Calculated properties

rVV10 predicts that FeSi-type osmium monosilicide has a unit-cell parameter a of 4.830 angstrom. In experiments on it, a = 4.728 Å (powder).
rVV10 predicts that tetragonal AgTi2 [I4/mmm] has an E_f of -0.06 eV atom⁻¹. Experiment gives it a formation enthalpy of -6.901 kJ/mol (powder, direct synthesis calorimetry).